First-principles data

With HSE, we obtain for CdNa2GeS4 (I-4) a calculated minimum direct band gap of 3.41 eV and a calculated band gap in the presence of spin-orbit coupling of 3.40 eV.

With HSE, we obtain for Cu2CeSr2S5 (C2/m) a calculated minimum direct band gap of 1.55 eV, a calculated band gap in the presence of spin-orbit coupling of 1.21 eV and a calculated lowest direct bandgap including spin-orbit interaction of 1.47 eV.

Calculations on NpLaO2I2 (P4mm) with HSE yield a calculated minimum direct band gap of 3.15 eV.

With HSE, we obtain for ZnTl3Br5 (I4/mcm) a calculated minimum direct band gap of 3.69 eV, a calculated band gap in the presence of spin-orbit coupling of 3.36 eV and a calculated lowest direct bandgap including spin-orbit interaction of 3.36 eV.

With HSE, we obtain for VBiO3F (P2_1/c) a calculated minimum direct band gap of 3.39 eV and a calculated band gap in the presence of spin-orbit coupling of 3.28 eV.

Calculations on cadmium(II) iodide (CdI2) (P-3m1) with HSE yield a calculated minimum direct band gap of 3.35 eV, a calculated band gap in the presence of spin-orbit coupling of 2.85 eV and a calculated lowest direct bandgap including spin-orbit interaction of 3.10 eV. In experiments on CdI2 (4-layer polytype, P-3m1), the smallest direct gap is 3.6 eV (film, 150 nm, 295 K, optical absorption) and the band gap is 3.1 eV (film, 150 nm, 295 K, optical absorption).

With HSE, we obtain for Cd2HgMgSe4 (I-42m) a calculated minimum direct band gap of 1.61 eV, a calculated band gap in the presence of spin-orbit coupling of 1.48 eV and a calculated lowest direct bandgap including spin-orbit interaction of 1.48 eV.

Calculations on Co4Ca3O9 (P1) with HSE yield a calculated minimum direct band gap of 2.92 eV.

With HSE, we obtain for FeRb2F5 (Pnma) a calculated minimum direct band gap of 5.24 eV.

With HSE, we obtain for WK3F7 (Cm) a calculated minimum direct band gap of 3.87 eV.

Calculations on UHoBa2O6 (I4/m) with r2SCAN+U (remark: 4f levels left out) yield a calculated minimum direct band gap of 2.82 eV and a calculated band gap in the presence of spin-orbit coupling of 2.56 eV.

Calculations on CuZn(SO4)2 (C2/m) with HSE yield a calculated minimum direct band gap of 3.56 eV.

Calculations on CsRb2YBr6 (P21/c) with HSE yield a calculated minimum direct band gap of 5.75 eV and a calculated band gap in the presence of spin-orbit coupling of 5.61 eV.

Calculations on SnInTlCl6 (P312) with HSE yield a calculated minimum direct band gap of 3.72 eV, a calculated band gap in the presence of spin-orbit coupling of 3.28 eV and a calculated lowest direct bandgap including spin-orbit interaction of 3.57 eV.

Calculations on InNaGeSe4 (I-4) with HSE yield a calculated minimum direct band gap of 2.69 eV and a calculated band gap in the presence of spin-orbit coupling of 2.61 eV.

Calculations on V3KFr2F12 (R-3) with r2SCAN+U yield a calculated minimum direct band gap of 1.80 eV and a calculated band gap in the presence of spin-orbit coupling of 1.80 eV.

With HSE, we obtain for V(C4O4)F·2H2O (P21/c) a calculated minimum direct band gap of 3.07 eV.

Calculations on SnO(SO4) (C2/c) with GW (G0W0@r2SCAN) yield a calculated minimum direct band gap of 6.07 eV, a quasiparticle weight at the valence band maximum of 0.77, a Z(CBM) of 0.84, a calculated band gap in the presence of spin-orbit coupling of 6.05 eV and a calculated lowest direct bandgap including spin-orbit interaction of 6.08 eV.

Calculations on hafnium trisulphide (HfS3) (P2_1/m) with HSE yield a calculated minimum direct band gap of 2.02 eV, a calculated band gap in the presence of spin-orbit coupling of 1.96 eV and a calculated lowest direct bandgap including spin-orbit interaction of 2.00 eV. Experimentally, it has an optical gap of 2.8 eV (ZrSe3 type, optical absorption). Experimentally, HfS3 (monoclinic ZrSe3-type, P21/m) has a smallest direct gap of 2.3 eV (nanostructure, UV-vis-NIR absorption).

Calculations on triplite (manganese(II) phosphate fluoride) with HSE yield a calculated minimum direct band gap of 4.76 eV.

With r2SCAN+U, we obtain for AmMn3Ra4O12 (R-3m) a calculated minimum direct band gap of 1.21 eV and a calculated band gap in the presence of spin-orbit coupling of 1.06 eV.

Calculations on AuBa8As5 (I-4) with HSE yield a calculated minimum direct band gap of 1.46 eV, a calculated band gap in the presence of spin-orbit coupling of 1.15 eV and a calculated lowest direct bandgap including spin-orbit interaction of 1.27 eV.

Calculations on SrBaAsCl (R3m) with HSE yield a calculated minimum direct band gap of 1.95 eV and a calculated band gap in the presence of spin-orbit coupling of 1.78 eV.

Calculations on PuPaO4 (I4_1/amd) with HSE yield a calculated minimum direct band gap of 1.64 eV.

With HSE, we obtain for Pb4SeCl6 (Cm) a calculated minimum direct band gap of 2.88 eV, a calculated band gap in the presence of spin-orbit coupling of 2.33 eV and a calculated lowest direct bandgap including spin-orbit interaction of 2.47 eV.

With HSE, we obtain for C18H10F8 (P-1) a calculated minimum direct band gap of 2.78 eV and a calculated band gap in the presence of spin-orbit coupling of 2.72 eV.

Calculations on BaLa2F8 (C2/m) with HSE yield a calculated minimum direct band gap of 9.10 eV and a calculated band gap in the presence of spin-orbit coupling of 9.02 eV.

Calculations on C12H24AgI3S6 (C2/m) with r2SCAN+rVV10 yield a calculated minimum direct band gap of 1.20 eV and a calculated band gap in the presence of spin-orbit coupling of 1.19 eV.

Calculations on ZnSrOSe (P2_12_12_1) with HSE yield a calculated minimum direct band gap of 3.36 eV and a calculated band gap in the presence of spin-orbit coupling of 3.29 eV.

Calculations on Ba5As2O2 (Fmmm) with r2SCAN+rVV10 yield a calculated minimum direct band gap of 0.96 eV.

Calculations on wurtzite-derived Mg2SbN3 (Cmc21) with HSE yield a calculated minimum direct band gap of 2.70 eV, a calculated band gap in the presence of spin-orbit coupling of 2.70 eV and a calculated lowest direct bandgap including spin-orbit interaction of 2.70 eV.

With r²SCAN, we obtain for full-Heusler SnHgBa2 a calculated minimum direct band gap of 0.36 eV and a calculated band gap in the presence of spin-orbit coupling of 0.00 eV.